Calculated properties

When TiTe (space group Pnma) is calculated with SevenNet-l3i5 (machine-learned potential), the volume is 21.5 Å³ per atom. Experimentally, TiTe (P63/mmc) has a volume of 20.34 Å³/atom (diffraction). We ran HISS on CsZnBiF₆ (space group P312, trigonal) and found that its volume is 21.1 Å³ per atom. When Al4AsBi3 (space group Pmm2) is calculated with HISS, the volume is 29.1 Å³ per atom. When Al2O3 (space group R3m) is calculated with DFT (LDA), the volume is 8.8 Å³ per atom. When Al2O3 (R-3c) is measured, the volume is 8.48 Å³/atom (diffraction). We ran DFT (PBEsol) on Sr₂FeO₂F₂ (space group I4/mmm, tetragonal) (uniaxial strain ∥ [110]: -1.2%) and found that its volume is 14.0 Å³ per atom. We ran hybrid DFT (HSE06) on WNi₂ (space group Immm, orthorhombic) ((001) biaxial strain, ε = -2%) and found that its volume is 11.7 Å³ per atom. We ran DFT (r2SCAN) on Al₅N₃P₂ (space group R3̄m, rhombohedral) and found that its volume is 10.9 Å³ per atom. We ran DFT (LDA) on Zn3Al2 (space group I4/mmm) and found that its volume is 14.1 Å³ per atom. When PdAl (space group R3̄m, rhombohedral) is calculated with vdW-DF2, the volume is 15.5 Å³ per atom. We ran DFT (r2SCAN) on antiperovskite La₃AlC and found that its volume is 28.4 Å³ per atom. We ran DFT (LDA) on half-Heusler HfIrAs and found that its volume is 18.1 Å³ per atom. When C49 HfGe₂ is calculated with DFT (LDA), the volume is 17.0 Å³ per atom. As measured, HfGe2 (Cmcm) has a volume of 18.03 Å³/atom (diffraction). We ran DFT (r2SCAN) on Rb₂TaCl₃F (space group Immm, orthorhombic) and found that its volume is 24.9 Å³ per atom. We ran DFT (PBEsol) on ordered Sc₀.₆₂₅In₀.₃₇₅N (space group Immm, orthorhombic) and found that its volume is 11.7 Å³ per atom. We ran rVV10 on ordered Zr₁.₅Ti₁.₅Te₂ (space group Amm2, orthorhombic) (uniaxial strain ∥ [100]: -1%) and found that its volume is 24.4 Å³ per atom. We ran SG4 on ScZrRh₂ (space group Fm3̄m, cubic) and found that its volume is 16.8 Å³ per atom.